| crystal | symmetry | system | functional | remark | atomic volume [Å3/atom] | experimental value |
|---|---|---|---|---|---|---|
| PbCdTe2 | P3m1 | - | PBEsol | - | 39.5 | - |
| Fe6CoPt | P4/mmm | +1% biaxial strain parallel to (001) | PBEsol | - | 11.9 | - |
| Pt | Fm-3m | - | PBE | - | 15.6 | volume = 15.09 Å³/atom (diffraction) |
| half-Heusler VFeSb | - | - | LDA | - | 15.4 | - |
| TiMoCN | Cm | -2.4% biaxial strain parallel to (001) | LDA | - | 10.1 | - |
| θ-CuGa2 | P4/mmm | +0.5% strain applied along the [110] axis | LDA | - | 14.7 | unstrained CuGa2 (P4/mmm): volume = 15.59 Å³/atom (diffraction) |
| Ni6GaAl | P4/mmm | at 1.5 GPa | PBEsol | - | 10.9 | - |
| ordered In0.6Al0.4P | I-4m2 | - | PBEsol | - | 23.3 | - |
| HfSiCSn | R3m | - | rev-vdW-DF2 | - | 17.7 | - |
| ordered MgGe0.5Si0.5N2 | Pc | -1.6% strain applied along the [100] axis | PBEsol | - | 11.1 | - |
| Nb2ZrMoO8 | Pmm2 | +3% strain applied along the [010] axis | MACE-MPA-0 (machine-learned potential) | - | 11.2 | - |
| CrPt2CoO4 | C2/m | - | PBEsol | - | 10.5 | - |
| zinc-blende InSb | - | - | PBEsol | - | 34.6 | volume = 34.12 Å³/atom (diffraction) |
| ordered Hf0.5Ti0.5O2 | P21/m | - | r2SCAN | - | 10.7 | - |
| FeCo3 | P4/mmm | +1% biaxial strain parallel to (001) | MEAM (force field) | - | 11.4 | - |
| fluorite-type BaCl2 | - | - | CHGNet 0.3.0+D3(BJ) (machine-learned potential) | - | 32.4 | volume = 32.95 Å³/atom (diffraction) |
| La2Mn2O3Se2 | I4/mmm | spins ferromagnetic | PBE | - | 18.3 | - |
| LiAgB2Si2 | P-3m1 | P = 4.5 GPa | BLYP | - | 13.8 | - |
| W3Co3C | Fd-3m | - | PBE | - | 12.1 | - |
| Ni2ZnCu | Fm-3m | - | revPBE | - | 12.0 | - |
| ordered W0.5Mo0.5 | Cmmm | - | r2SCAN | - | 15.8 | - |
| ordered In1.5Ga0.5O3 | R3 | - | SevenNet-0+D3(BJ) (machine-learned potential) | - | 12.2 | - |
| ordered WS1.75Se0.25 | P3m1 | -1% strain applied along the [11-20] axis | rev-vdW-DF2 | - | 18.2 | - |
| YBiAl2O6 | R32 | - | LDA | - | 10.1 | - |
| CuCd4P3 | P-6m2 | at 1 GPa | PBE | - | 20.8 | - |
| Ru3IrCo3 | P3m1 | - | PBE | - | 12.8 | - |
| PtAuIn2Ge2 | R-3m | - | PBE | doubtful | 22.1 | - |
| LaH2F | P6/mmm | +0.8% strain applied along the [11-20] axis | SevenNet-0 (machine-learned potential) | - | 17.7 | - |
| HfFeGe | P-62m | - | PET-OMat-S (machine-learned potential) | - | 15.4 | - |
| MgCo2O3 | P3m1 | - | PET-OMat-S (machine-learned potential) | - | 12.3 | - |
| orthorhombic MgSiN2 | Pna21 | -1% biaxial strain parallel to (010) | r2SCAN | - | 10.5 | - |
| Ga3Sb2N | Cc | - | PBEsol | - | 21.2 | - |